Ge3Si5 (R3m, no. 160) was studied in DFT-r2SCAN, where its atomic volume equals 21.0 Å^3/atom.

Within DFT-PBEsol, LiCuHfBr6 (R3, no. 146) is found to have an atomic volume of 27.2 Å^3/atom.

Ca2MgTeO6 (C2/m, no. 12) was studied in r2SCAN+D3(BJ)-ATM, where its atomic volume equals 11.6 Å^3/atom.

Within HSE12, CoPt2Cu3 (Cmcm, no. 63) (remark: doubtful) is found to have an atomic volume of 13.5 Å^3/atom.

Within PBEsol+D3, SrTlO6I (P312, no. 149) is found to have an atomic volume of 15.6 Å^3/atom.

Fe3Ni4Ga (P4/mmm, no. 123) was studied in DFT-PBEsol, where its atomic volume equals 11.0 Å^3/atom.

Within PET-OMAD-S (machine-learned potential), InSnBi (F-43m, no. 216) is found to have an atomic volume of 31.3 Å^3/atom.

Within HSE12s, La2InGa3Al4 (Amm2, no. 38) (uniaxial [001] strain of -1.6%) is found to have an atomic volume of 21.3 Å^3/atom.

Within SevenNet-0 (machine-learned potential), ZnGa2SeS3 (Cm, no. 8) is found to have an atomic volume of 22.5 Å^3/atom.

Within DFT (LDA), VGeSb (I4mm) is found to have an atomic volume of 16.3 Å^3/atom.

MgSiSb2 (Cm, no. 8) was studied in DFT (LDA), where its atomic volume equals 29.7 Å^3/atom.

Within GFN1-xTB (tight binding), Ga3PAs2 (P63mc, no. 186) is found to have an atomic volume of 23.5 Å^3/atom.

Within MS1, AgGaSiSe4 (I-4) is found to have an atomic volume of 25.1 Å^3/atom.

Ti3AlC (Pm-3m, no. 221) (uniaxial [110] strain of +2.25%) was studied in DFT-r2SCAN, where its atomic volume equals 14.6 Å^3/atom.

SnPb3STeSe2 (Pmm2, no. 25) was studied in PET-OMat-S (machine-learned potential), where its atomic volume equals 30.5 Å^3/atom.

In experiments on ZrN (Fm-3m), the volume is 11.99 Å³/atom (diffraction). ZrN (P-62m) was studied in DFT-HSE06, where its atomic volume equals 13.0 Å^3/atom.